antifluorite Mg2Ge | r2SCAN-L | lattice parameter along the a axis 6.331 Å; vs lab value: a = 6.389 Å (anti-fluorite, 298 K)
Ba4B11O20F (space group Cmc21) | PBE0 | lattice parameter along the a axis 18.885 Å | length of lattice vector b 10.767 Å | cell parameter along the c axis 8.668 Å; vs lab value: a = 18.811, b = 10.715, c = 8.603 Å (296 K, diffraction, on the paper's own axes)
GdFeO3 (space group Pnma) | HSEsol | lattice parameter along the a axis 5.564 Å | length of lattice vector b 7.597 Å | cell parameter along the c axis 5.295 Å; vs lab value: a = 5.346, b = 5.6, c = 7.662 Å (orthorhombic perovskite, 293 K, Pbnm setting, powder XRD, on the paper's own axes)
monoclinic HfO2 (space group P21/c) | r2SCAN0 | lattice parameter along the a axis 5.100 Å | length of lattice vector b 5.162 Å | cell parameter along the c axis 5.273 Å | angle β between lattice vectors a and c 99.40 deg; vs lab value: a = 5.117, b = 5.175, c = 5.291 Å (on the paper's own axes)
Cu2ZnSnSe4 (space group I-42m) | B3LYP | lattice parameter along the a axis 5.810 Å | cell parameter along the c axis 11.712 Å; vs lab value: a = 5.684, c = 11.353 Å (stannite, XRD)
Ti2AlC MAX phase | LAK | lattice parameter along the a axis 3.070 Å | cell parameter along the c axis 13.776 Å; vs lab value: a = 3.056, c = 13.623 Å
pseudobrookite-type MgTi2O5 | PBEsol | lattice parameter along the a axis 3.724 Å | length of lattice vector b 9.713 Å | cell parameter along the c axis 9.994 Å; vs lab value: a = 3.745, b = 9.749, c = 9.991 Å (powder XRD, on the paper's own axes)
rhombohedral B4C (space group R-3m) | revPBE | lattice parameter along the a axis 5.668 Å | cell parameter along the c axis 12.166 Å; vs lab value: a = 5.6, c = 12.12 Å
spinel CdFe2O4 | vdW-DF3-opt2 | lattice parameter along the a axis 8.697 Å; vs lab value: a = 8.69 Å (cF56)
orthorhombic SiSe2 (space group Ibam) | r2SCAN+D4 | lattice parameter along the a axis 5.986 Å | length of lattice vector b 9.749 Å | cell parameter along the c axis 5.848 Å; vs lab value: a = 5.76, b = 6.03, c = 9.76 Å (diffraction, on the paper's own axes)
δ-HfN | revPBE+D3 | lattice parameter along the a axis 4.508 Å; vs lab value: a = 4.525 Å (rock-salt)
CdP4 (space group P21/c) | HSE06 | lattice parameter along the a axis 5.291 Å | length of lattice vector b 5.173 Å | cell parameter along the c axis 7.639 Å | angle β between lattice vectors a and c 99.23 deg; vs lab value: a = 5.27, b = 5.19, c = 7.66 Å (X-ray diffraction, on the paper's own axes)
Nd3Ga3Ge2O10S3 (space group P-62c) | HSE06 | lattice parameter along the a axis 10.073 Å | cell parameter along the c axis 7.361 Å; vs lab value: a = 10.016, c = 7.337 Å (hexagonal, single crystal)
L12 TmPt3 | revPBE+D3 | lattice parameter along the a axis 4.020 Å; vs lab value: a = 4.04 Å (diffraction)
BaMn2Sb2 (space group I4/mmm) | PBE | lattice parameter along the a axis 4.381 Å | cell parameter along the c axis 14.120 Å; vs lab value: a = 4.397, c = 14.33 Å (tetragonal ThCr2Si2-type, single crystal, 300 K, single-crystal XRD)
Ag2GeS3 (space group Cmc21) | PBEsol | lattice parameter along the a axis 11.671 Å | length of lattice vector b 6.904 Å | cell parameter along the c axis 6.438 Å; vs lab value: a = 11.791, b = 7.079, c = 6.344 Å (diffraction, on the paper's own axes)
V2CAs (space group P63/mmc) | HSE06 | lattice parameter along the a axis 3.083 Å | cell parameter along the c axis 11.146 Å; vs lab value: a = 3.11, c = 11.3 Å (MAX phase)
Na (space group Im-3m) | r2SCAN0 | lattice parameter along the a axis 4.234 Å; vs lab value: a = 4.28 Å
Ga2SnGeS6 (space group Fdd2) | RPBE | lattice parameter along the a axis 7.434 Å | length of lattice vector b 46.970 Å | cell parameter along the c axis 12.508 Å; vs lab value: a = 7.229, b = 45.366, c = 11.607 Å (298 K, diffraction, on the paper's own axes)
mullite-type Bi2Ga4O9 | BEEF-vdW | lattice parameter along the a axis 8.090 Å | length of lattice vector b 8.508 Å | cell parameter along the c axis 6.023 Å; vs lab value: a = 7.934, b = 8.301, c = 5.903 Å (four-circle X-ray diffraction, on the paper's own axes)
rock-salt BaO | LAK | lattice parameter along the a axis 5.604 Å; vs lab value: a = 5.53 Å (rock salt)
NaBa2Cu3S5 (space group C2/m) | r2SCAN+D3 | lattice parameter along the a axis 16.397 Å | length of lattice vector b 5.474 Å | cell parameter along the c axis 10.336 Å | angle β between lattice vectors a and c 98.45 deg
KAg2SbS4 (space group I-42m) | rVV10 | lattice parameter along the a axis 6.936 Å | cell parameter along the c axis 8.557 Å; vs lab value: a = 6.886, c = 8.438 Å (diffraction)
α-Sr3(PO4)2 | r2SCAN+D4 | lattice parameter along the a axis 5.373 Å | cell parameter along the c axis 19.761 Å; vs lab value: a = 5.389, c = 19.79 Å (rhombohedral, hexagonal axes)
YFe3 (space group R-3m) | RPBE | lattice parameter along the a axis 5.187 Å | cell parameter along the c axis 24.584 Å; vs lab value: a = 5.133, c = 24.6 Å (PuNi3 type)
NaH (space group Fm-3m) | revPBE+D3 | lattice parameter along the a axis 4.697 Å; vs lab value: a = 4.89 Å (rock salt)
Ba2BiInSe5 (space group Cmc21) | vdW-DF-cx | lattice parameter along the a axis 4.319 Å | length of lattice vector b 18.970 Å | cell parameter along the c axis 13.086 Å; vs lab value: a = 4.328, b = 19.117, c = 13.181 Å (293 K, diffraction, on the paper's own axes)
PrNi5 (space group P6/mmm) | PBE | lattice parameter along the a axis 4.991 Å | cell parameter along the c axis 3.970 Å; vs lab value: a = 4.971, c = 3.972 Å (diffraction)
K3SbS4 (space group Cmc21) | PBE0 | lattice parameter along the a axis 10.820 Å | length of lattice vector b 11.474 Å | cell parameter along the c axis 7.768 Å; vs lab value: a = 10.712, b = 11.289, c = 7.705 Å (diffraction, on the paper's own axes)
orthorhombic PbCl2 | HSE06 | lattice parameter along the a axis 7.776 Å | length of lattice vector b 4.538 Å | cell parameter along the c axis 9.325 Å; vs lab value: a = 7.605 Å (compiled crystal data, on the paper's own axes)
chalcopyrite CuFeS2 | PBEsol | lattice parameter along the a axis 5.150 Å | cell parameter along the c axis 10.171 Å; vs lab value: a = 5.29 Å (chalcopyrite, 298 K)
orthorhombic CaBr2 | rev-vdW-DF2 | lattice parameter along the a axis 6.505 Å | length of lattice vector b 6.909 Å | cell parameter along the c axis 4.300 Å; vs lab value: a = 6.584, b = 6.871, c = 4.342 Å (diffraction, on the paper's own axes)